Ba2MgGe2O7 [P-421m], temperature: 600 K
functional: r2SCAN meta-GGA
median heat-carrier MFP: 19 nm
median group velocity of heat-carrying phonons: 2.4 km/s
thermal-conductivity-weighted median phonon lifetime: 6.4 ps

Fe2ZrO5 [Cmcm], at 300 K
functional: r2SCAN+U
phonon frequency below which 50% of the heat is carried: 58 1/cm
phonon frequency below which 90% of the heat is carried: 226 1/cm

Mg2Al2Te2S3 [P-3m1], temperature: 300 K
functional: r2SCAN+rVV10
κ_lat (a axis): 5.2 W/m·K
b-direction phonon thermal conductivity kph: 5.2 W/m·K
lattice thermal conductivity κl in the c direction: 0.86 W/m·K

SrAl2As2O7 [R32]
functional: r2SCAN meta-GGA
largest component of the Pockels tensor: 1.04 pm/V
maximum n³r: 5.53 pm/V
largest n³r divided by the dielectric constant along the field: 0.72 pm/V

gallium selenate (Ga2(SeO4)3) [R-3], temperature: 300 K
functional: r2SCAN meta-GGA
median heat-carrier MFP: 12 nm
median group velocity of heat-carrying phonons: 2.5 km/s
thermal-conductivity-weighted median phonon lifetime: 4.3 ps

Ba2Ag(PO4)2 [C2/m], temperature: 300 K
functional: r2SCAN meta-GGA
median heat-carrier MFP: 27 nm
median group velocity of heat-carrying phonons: 2.3 km/s
thermal-conductivity-weighted median phonon lifetime: 10 ps

HfGe2O6 [C2/c]
functional: HSE06 hybrid DFT
optical dielectric constant: 3.04
refractive index: 1.74
optical anisotropy Δn: 0.046
normal-incidence reflectance below the band gap: 0.073
high-frequency polarizability α∞: 12.2 Å³ per formula unit

ThPtSn [F-43m], electrons
functional: r2SCAN+SOC
remark: The undoped crystal's own electrons and holes change the coefficient by 10 μV/K or more up to 10¹⁸ per cm³ at 600 K and up to 10¹⁹ at 900 K, and the second set's often at heavier doping and lower temperature too. Those values hang on the gap, and on giving electrons and holes the same relaxation time. HSE06 gives these bands a gap of 0.95 eV
thermoelectric power (TEP) at 600 K with doping of 1e+18 per cubic centimetre: -647 uV/K
thermoelectric power (TEP) at 600 K with doping of 1e+19 per cubic centimetre: -488 uV/K
thermoelectric power (TEP) at 600 K with doping of 1e+20 per cubic centimetre: -296 uV/K
thermoelectric power (TEP) at 600 K with doping of 1e+21 per cubic centimetre: -140 uV/K

BaCa2Bi2 [P-3m1], free carriers (electrons)
functional: r2SCAN+SOC
remark: The undoped crystal's own electrons and holes change the coefficient by 10 μV/K or more up to 10¹⁸ per cm³ at 900 K, and the second set's often at heavier doping and lower temperature too. Those values hang on the gap, and on giving electrons and holes the same relaxation time. r2SCAN usually makes a gap too narrow. HSE06 gives these bands a gap of 1.18 eV
thermoelectric power (TEP) at 600 K with doping of 1e+18 per cubic centimetre: -630 uV/K
thermoelectric power (TEP) at 600 K with doping of 1e+19 per cubic centimetre: -433 uV/K
thermoelectric power (TEP) at 600 K with doping of 1e+20 per cubic centimetre: -240 uV/K
thermoelectric power (TEP) at 600 K with doping of 1e+21 per cubic centimetre: -78 uV/K

Zr2Ni2AlBi [I-42d]
functional: HSE06+SOC
intrinsic thermopower at 600 K: -350 uV/K
intrinsic thermopower at 900 K: -278 uV/K

Mg2In2SeS4 [P-3m1], temperature: 600 K
functional: r2SCAN+rVV10
lattice thermal conductivity: 3.0 W/m·K
monoisotopic lattice thermal conductivity: 3.0 W/m·K
κL at 100 nm grain size: 2.3 W/m·K
lattice heat diffusivity: 1.7 mm²/s
CV per unit volume: 1.77 MJ/(m³ K)
heat-capacity-weighted anharmonic linewidth-to-frequency ratio in percent: 5.3

CsSbS2 [P21/c]
functional: r2SCAN+rVV10
volume per atom: 32 Å³ per atom
experimental value: volume 32.64 Å³/atom (diffraction)

La3Pd4Zn4 [Immm]
functional: r2SCAN meta-GGA
percentage change in lattice constant a for a volume change of 1%: 0.25
percent change in lattice parameter b per 1% change in volume: 0.40
Δc/c (%) per 1% ΔV/V: 0.35

Bi2Cu2O2SeS [P4mm]
functional: r2SCAN meta-GGA
εs: 104

Ca3Ga4O9 [Cmm2]
functional: r2SCAN meta-GGA
remark: without LO-TO splitting
ω_max(Γ): 784 1/cm

PrBO3 [Pnma], at 600 K
functional: r2SCAN meta-GGA
3rd-order/2nd-order force ratio in percent for thermal displacements with classical statistics: 19
100 × τ_4ph⁻¹/τ_total⁻¹ for heat-carrying modes: 12
coherences' conductivity κC as a percentage of total lattice thermal conductivity: 20

Cd4BeSe5 [I-4], holes
functional: r2SCAN+SOC
thermoelectric power (TEP) at 600 K with doping of 1e+18 per cubic centimetre: 623 uV/K
thermoelectric power (TEP) at 600 K with doping of 1e+19 per cubic centimetre: 425 uV/K
thermoelectric power (TEP) at 600 K with doping of 1e+20 per cubic centimetre: 236 uV/K
thermoelectric power (TEP) at 600 K with doping of 1e+21 per cubic centimetre: 94 uV/K

CaCoIrSi2 [I-4m2]
functional: r2SCAN meta-GGA
(1/ρ)(dρ/dT) at 300 K: 0.40 % per K
77 K resistivity: 1.3 micro-ohm cm
ρ_wire (8 nm, 300 K, best of three axes): 23 micro-ohm cm
current-weighted electron mean free path at 300 K: 15 nm
Drude momentum relaxation time at 300 K: 22 fs
electronic part of the thermal conductivity at 300 K derived from the electrical resistivity via the W–F law: 62 W/m·K

chalcopyrite silver aluminum disulfide, temperature: 300 K
functional: r2SCAN meta-GGA
lattice thermal conductivity: 1.2 W/m·K
monoisotopic lattice thermal conductivity: 1.2 W/m·K
κL at 100 nm grain size: 0.96 W/m·K
lattice heat diffusivity: 0.68 mm²/s
CV per unit volume: 1.71 MJ/(m³ K)
heat-capacity-weighted anharmonic linewidth-to-frequency ratio in percent: 4.2

As2Te2S [R-3m]
functional: r2SCAN+rVV10
remark: without LO-TO splitting
ω_max(Γ): 233 1/cm

Na3VO3S [R3c]
functional: r2SCAN meta-GGA
maximum longitudinal piezoelectric stress coefficient: 0.13 C m⁻²
highest longitudinal piezoelectric charge constant d: 2.9 pC/N
maximum shear piezoelectric coefficient d: 5.0 pC/N
hydrostatic piezoelectric strain coefficient (magnitude): 0.8 pC/N
effective g33 along the optimum direction: 47.7 mV m/N
max. coupling kt²: 0.4 %

Ga4V2O9 [P-3c1]
functional: r2SCAN+U and HSE06
wavenumber of the highest-lying longitudinal polar phonon: 727 1/cm

CaC2-III [C2/m]
functional: r2SCAN meta-GGA
rms vibrational amplitude of Ca in the a direction at 298 K: 0.102 Å
Ca rms displacement from equilibrium along b, ⟨u_b²⟩^(1/2), at 298 K: 0.105 Å
root-mean-square displacement of calcium along the c axis at 298 K: 0.103 Å
rms vibrational amplitude of C in the a direction at 298 K: 0.112 Å
C rms displacement from equilibrium along b, ⟨u_b²⟩^(1/2), at 298 K: 0.140 Å
root-mean-square displacement of carbon along the c axis at 298 K: 0.110 Å

NaLaCoWO6 [P21]
functional: r2SCAN+U
rms atomic displacement of sodium per Cartesian direction at 298 K: 0.132 Å
rms atomic displacement of lanthanum per Cartesian direction at 298 K: 0.074 Å
rms atomic displacement of cobalt per Cartesian direction at 298 K: 0.070 Å
rms atomic displacement of tungsten per Cartesian direction at 298 K: 0.060 Å
rms atomic displacement of oxygen per Cartesian direction at 298 K: 0.090 Å

Ag2CdZn3Ga2S8 [P1], p-type conduction
functional: r2SCAN+SOC
thermoelectric power (TEP) at 600 K with doping of 1e+18 per cubic centimetre: 690 uV/K
thermoelectric power (TEP) at 600 K with doping of 1e+19 per cubic centimetre: 493 uV/K
thermoelectric power (TEP) at 600 K with doping of 1e+20 per cubic centimetre: 300 uV/K
thermoelectric power (TEP) at 600 K with doping of 1e+21 per cubic centimetre: 131 uV/K

Sb6O7(SO4)2 [Ccc2]
functional: r2SCAN meta-GGA
E_form: -1.4 eV/atom

CeAu2Al2 [P4/nmm]
functional: r2SCAN meta-GGA
root-mean-square displacement of cerium along the c axis at 298 K: 0.090 Å
u_rms of Ce perpendicular to c at 298 K: 0.084 Å
root-mean-square displacement of gold along the c axis at 298 K: 0.095 Å
u_rms of Au perpendicular to c at 298 K: 0.095 Å
root-mean-square displacement of aluminum along the c axis at 298 K: 0.093 Å
u_rms of Al perpendicular to c at 298 K: 0.095 Å

TiTe2 [R-3m]
functional: PBEsol+SOC
resistivity at 300 K with current parallel to a: 42 micro-ohm cm
resistivity parallel to c at 300 K: 320 micro-ohm cm
experimental value: TiTe2 (P-3m1): resistivity 439 μΩ cm (single crystal, 295 K)

Ba4AgCuO6 [Cmcm]
functional: r2SCAN meta-GGA
band center of the strongest IR absorption: 469 1/cm
IIR of the strongest band: 1488 km/mol
total integrated IR intensity: 6234 km/mol
wavenumber of the highest-lying longitudinal polar phonon: 610 1/cm

CaYCuSeS2 [Cmcm], p-type conduction
functional: r2SCAN+SOC
thermoelectric power (TEP) at 300 K with doping of 1e+18 per cubic centimetre: 584 uV/K
thermoelectric power (TEP) at 300 K with doping of 1e+19 per cubic centimetre: 388 uV/K
thermoelectric power (TEP) at 300 K with doping of 1e+20 per cubic centimetre: 210 uV/K
thermoelectric power (TEP) at 300 K with doping of 1e+21 per cubic centimetre: 68 uV/K

Cs2Cd(SeO3)2 [R-3m]
functional: r2SCAN meta-GGA
average self-force constant of Cs: 47 N/m
average self-force constant of Cd: 113 N/m
average self-force constant of Se: 566 N/m
average self-force constant of O: 201 N/m

magnesium metavanadate (MgV2O6) [C2/m]
functional: r2SCAN meta-GGA
remark: without LO-TO splitting
ω_max(Γ): 1013 1/cm
experimental value: highest zone-centre phonon 925 cm⁻¹ (powder, Raman)